According to MACE-MPA-0 (machine-learned potential), In2Ga3As2Sb3 (Imm2) has an average volume per atom of 29.8 Å3/atom.

According to MACE-MPA-0 (machine-learned potential), Be4SeO7 (R3) has an average volume per atom of 9.3 Å3/atom.

At the PBEsol level, KAgF3 (I4/mcm) shows an average volume per atom of 16.1 Å3/atom. Experimentally, KAgF3 (Cmmm) has a volume of 16.10 Å³/atom (diffraction).

At the HSE06 level, rhombohedral ordered Ba3Mo1.5W0.5O9 (R3, no. 146) shows an average volume per atom of 14.9 Å3/atom.

According to PBEsol, cubic Zn3PbSe4 (Pm-3m, no. 221) has an average volume per atom of 20.9 Å3/atom.

At the r2SCAN+D3(BJ)+SOC level, orthorhombic TiAuAl (Cmcm, no. 63) shows an average volume per atom of 15.8 Å3/atom.

At the r²SCAN level, Cs3AuO (P63/mmc) shows an average volume per atom of 38.0 Å3/atom. In the lab, it shows a volume of 37.49 Å³/atom (diffraction).

At the PBEsol level, Y3Cu2In3 (P-62m) shows an average volume per atom of 22.1 Å3/atom.

At the r²SCAN level, monoclinic Mg3S2Te (Cm, no. 8) shows an average volume per atom of 25.9 Å3/atom.

At the rev-vdW-DF2 level, Ga6Te2Se3S (Cm) shows an average volume per atom of 26.2 Å3/atom.

At the PBEsol level, orthorhombic Fr2NiHF3 (Fmm2, no. 42) shows an average volume per atom of 23.9 Å3/atom.

According to SevenNet-0 (machine-learned potential), orthorhombic Mn2FeNiGe2 (Amm2, no. 38) has an average volume per atom of 12.5 Å3/atom.

At the PET-OMat-S (machine-learned potential) level, monoclinic silver antimony telluride (C2/m, no. 12) shows an average volume per atom of 28.6 Å3/atom. In experiments on AgSbTe2 (P4/mmm), the volume is 27.91 Å³/atom (293 K, diffraction).

At the PET-OMat-S (machine-learned potential) level, monoclinic Na2TlAs (P2_1/m, no. 11) shows an average volume per atom of 27.4 Å3/atom.

According to PBEsol, trigonal YZnFeO6 (P312, no. 149) has an average volume per atom of 11.4 Å3/atom.

At the PET-OMat-S (machine-learned potential) level, orthorhombic CoCuInBi (Pmc2_1, no. 26) shows an average volume per atom of 18.6 Å3/atom.

According to MACE-MPA-0 (machine-learned potential), orthorhombic Mn3Pt2Ni5 (Pmmm, no. 47) (remark: doubtful: it relaxed to a cell whose proportions differ from the given one's by over 8%) has an average volume per atom of 12.8 Å3/atom.

According to PBE0-1/3, monoclinic Ga6PSb5 (C2, no. 5) has an average volume per atom of 26.9 Å3/atom.

At the HSE06 level, monoclinic ordered Mg0.2Cd0.8S0.6Te0.4 (Cm, no. 8) shows an average volume per atom of 28.9 Å3/atom.

At the PBEsol level, kesterite-type copper zinc silicon sulfide shows an average volume per atom of 17.5 Å3/atom. Measurements on Cu2ZnSiS4 (Pmn21) find a volume of 18.26 Å³/atom (296 K, diffraction).

At the HSE06 level, monoclinic Ca2RhF8 (C2/m, no. 12) shows an average volume per atom of 13.6 Å3/atom.

According to SevenNet-0 (machine-learned potential), tetragonal Sr2Ca3Bi2O2 (P-4m2, no. 115) has an average volume per atom of 26.9 Å3/atom.

According to HSE06, Fe12Ir2AlSn (P2/m) has an average volume per atom of 13.4 Å3/atom.

According to PBEsol, rhombohedral zinc hexafluorostannate (R-3, no. 148) has an average volume per atom of 13.7 Å3/atom. Experiment gives ZnSnF6 (R-3) a volume of 13.55 Å³/atom (diffraction).

At the PBEsol level, tetragonal Sc4Hf4Bi3As (I4mm, no. 107) shows an average volume per atom of 22.3 Å3/atom.

At the HSE06 level, trigonal magnesium orthosilicate (P-3m1, no. 164) shows an average volume per atom of 10.4 Å3/atom. In the lab, Mg2SiO4 (Pnma) shows a volume of 10.37 Å³/atom (298 K, diffraction).

At the PET-OMat-S (machine-learned potential) level, monoclinic ordered Ga0.4In0.6P0.4Sb0.6 (Cm, no. 8) shows an average volume per atom of 29.7 Å3/atom.

According to PET-OMat-S (machine-learned potential), trigonal PbMn2Cl6 (P-31m, no. 162) has an average volume per atom of 26.3 Å3/atom.

At the r2SCAN+rVV10 level, tetragonal Ni4Si (I4/m, no. 87) shows an average volume per atom of 10.3 Å3/atom.

According to r²SCAN, tetragonal Ag4CuZn5 (P4/mmm, no. 123) has an average volume per atom of 14.9 Å3/atom.

According to PET-OMat-S (machine-learned potential), orthorhombic Mg2Y3Au3In (Amm2, no. 38) has an average volume per atom of 23.1 Å3/atom.

At the PET-OMat-S (machine-learned potential) level, monoclinic Au4InSb3 (Cm, no. 8) shows an average volume per atom of 22.9 Å3/atom.